{"formula": "SrGeMoO6", "sg": "P312", "case": "-0.75% biaxial strain in the (11-20) plane", "xc": "DFT-PBE", "remark": "doubtful", "directional harmonic mean hole mass ⟨1/m_h*⟩⁻¹ [m_0]": 2.580}
{"formula": "ordered GeS0.5Se0.5", "case": "ultrathin sheet, +0.5% in-plane uniaxial strain perpendicular to the shortest lattice vector", "xc": "DFT-PBEsol", "remark": "without LO-TO splitting", "highest Γ-point phonon frequency [cm^-1]": 309}
{"formula": "Ge7C", "sg": "R3", "xc": "SevenNet-l3i5 (machine-learned potential)", "remark": "without LO-TO splitting", "highest Γ-point phonon frequency [cm^-1]": 540}
{"formula": "InGa3Al2N6", "sg": "P-4m2", "case": "-2.25% biaxial strain parallel to (110)", "xc": "PET-OMat-S (machine-learned potential)", "strain energy [meV/atom]": 9.898, "average in-plane stress (σ_xx + σ_yy)/2 (tensile > 0) [GPa]": -6.014}
{"formula": "Sn4Ge3C", "sg": "P-43m", "case": "at 1.5 GPa", "xc": "GFN1-xTB (tight binding)", "mean atomic volume [Å³ per atom]": 24}
{"formula": "ordered In0.5Al0.5Bi", "sg": "R3m", "case": "+1.6% biaxial strain parallel to (0001)", "xc": "DFT-PBE", "remark": "doubtful", "N(E) within ~0.2 eV of E_F [states/eV per atom]": 0.051}
{"formula": "MgSiN2", "sg": "P3m1", "case": "under 12 GPa pressure", "xc": "HSE06@PBE", "calculated lowest direct bandgap [eV]": 3.426, "measured": "MgSiN2 (Pna21): smallest direct gap = 6.35 eV (film, optical transmittance)"}
{"formula": "AgBiO2", "sg": "R-3m", "xc": "PET-MAD-S 1.6 (machine-learned potential)", "G_Hill [GPa]": 17.17, "E_Hill [GPa]": 48.54, "C11 [GPa]": 117.5, "C12 [GPa]": 61.05, "C13 [GPa]": 78.96, "C33 [GPa]": 210.5}
{"formula": "Ta2AsP", "sg": "Imm2", "case": "+0.5% uniaxial strain along [010]", "xc": "DFT-PBE", "a [angstrom]": 3.375, "unit cell dimension b [angstrom]": 3.438, "lattice constant c [angstrom]": 11.58, "ρ_calc [g/cm³]": 11.56, "average nearest-neighbor distance [angstrom]": 2.562, "shortest Ta–X distance (X in the first shell) [angstrom]": 2.531}
{"formula": "ordered Hf0.5Zr0.5VSi2", "sg": "Pmm2", "xc": "DFT-PBEsol", "mean atomic volume [Å³ per atom]": 15}
{"formula": "Ti3CN2", "sg": "P-3m1", "xc": "PET-OMAD-S (machine-learned potential)", "remark": "without LO-TO splitting", "highest Γ-point phonon frequency [cm^-1]": 678}
{"formula": "Al2O2Se", "sg": "I4/mmm", "xc": "DFT (LDA)", "remark": "without LO-TO splitting", "highest Γ-point phonon frequency [cm^-1]": 738}